According to HISS, Ga₅PAs₂Sb₂ (010) [#8] (film thickness 4.1 Å) has a calculated smallest valence-to-conduction band gap at the same k-point of 2.344 eV.
At the HSE06 level, the (11-20) surface of NaBeP [P-6m2] (3.7 Å film) shows a calculated smallest valence-to-conduction band gap at the same k-point of 1.744 eV.
According to HISS, a two-dimensional (2D) nanosheet of HPbOI [#12] (layer count 3) has a calculated smallest valence-to-conduction band gap at the same k-point of 3.217 eV.
According to HSE06, Li₄CuNBr₂ (100) [#71] (film thickness 3.6 Å) has a calculated smallest valence-to-conduction band gap at the same k-point of 2.963 eV.
At the sX-LDA level, the (10-10) surface of SrTe [P63/mmc] (11.9 Å film) shows a calculated smallest valence-to-conduction band gap at the same k-point of 2.194 eV. As measured, bulk SrTe (Fm-3m) has a smallest direct gap of 3.6 eV (optical spectroscopy).
According to rVV10, a sheet of PH4Br [P4/nmm] (3 layers) has a calculated smallest valence-to-conduction band gap at the same k-point of 3.340 eV.
According to LDA, the (111) surface of Cs2PoI6 [Fm-3m] (6.8 Å film) has a calculated smallest valence-to-conduction band gap at the same k-point of 1.846 eV.
At the HSE12s level, Ra₂PdO₃ (001) [#71] (film thickness 6.7 Å) shows a calculated smallest valence-to-conduction band gap at the same k-point of 2.443 eV.
At the PBEsol level, a (001) film of CsNaZnS2 (about 8 Å thick (on the ordered crystal's own axes), with O for the outermost S) shows a calculated smallest valence-to-conduction band gap at the same k-point of 2.021 eV.
According to HSE06, the (100) surface of BaSrMgAs2 [Cmc21] (4.5 Å film) has a calculated smallest valence-to-conduction band gap at the same k-point of 1.456 eV.
According to HISS, a (100) surface slab of KGeF₃ (around 14 Å in thickness, indices relative to the ordered structure's axes, outermost K exchanged for Na) has a calculated smallest valence-to-conduction band gap at the same k-point of 4.833 eV.
According to MS0, InAl₂As₃ [#31] has a calculated smallest valence-to-conduction band gap at the same k-point of 1.351 eV.
At the HSE06 level, the (100) surface of CdZnS2 [P-4m2] (13.8 Å film) shows a calculated smallest valence-to-conduction band gap at the same k-point of 2.741 eV.
According to HSE06, a (010) film of MgHgS2 (about 9 Å thick (on the ordered crystal's own axes), with Pb for the outermost Hg) has a calculated smallest valence-to-conduction band gap at the same k-point of 2.407 eV.
At the revTPSS level, MgPb₄S₄Se (100) [#44] (film thickness 8.1 Å) shows a calculated smallest valence-to-conduction band gap at the same k-point of 1.582 eV.
According to PBEsol, the (010) surface of Rb3LuF6 [C2/m] (6.6 Å film) has a calculated smallest valence-to-conduction band gap at the same k-point of 4.800 eV.
At the SG4 level, a (11-20) surface slab of Cs₂KI₃ (~10 Å thick ({110} of the parent cubic lattice), outermost Cs replaced by Tl) shows a calculated smallest valence-to-conduction band gap at the same k-point of 3.193 eV.
At the HSE03 level, In₂Ga₃AsSb₄ [#44] shows a calculated smallest valence-to-conduction band gap at the same k-point of 0.177 eV.
At the HSE06+D3(BJ) level, a sheet of Ge3As2P [C2/m] (2 layers) shows a calculated smallest valence-to-conduction band gap at the same k-point of 1.734 eV and a hole eff. mass (directional harmonic avg.) of 0.885 m_0.
At the HSE06 level, the (100) surface of Rb2MgCl2I2 [I4/mmm] (12.7 Å film) shows a calculated smallest valence-to-conduction band gap at the same k-point of 4.149 eV.
According to HSE06, the (010) surface of Ga2PAs [P21/m] (17.6 Å film) has a calculated smallest valence-to-conduction band gap at the same k-point of 1.380 eV. Measurements on GaP0.5As0.5 (alloy, F-43m) find a smallest direct gap of 2.04 eV (polycrystal, 1e+17 carriers per cm³, 300 K, electroreflectance).
According to rSCAN, the (11-20) surface of CuH [P63mc] (7.1 Å film) has a calculated smallest valence-to-conduction band gap at the same k-point of 1.022 eV.
According to rVV10, a sheet of CdSbO2F [P21/m] (1 layer) has a calculated smallest valence-to-conduction band gap at the same k-point of 2.453 eV.
At the HSE06 level, ordered GaP₀.₅Sb₀.₅ (110) [#122] (film thickness 12.3 Å) shows a calculated smallest valence-to-conduction band gap at the same k-point of 1.817 eV.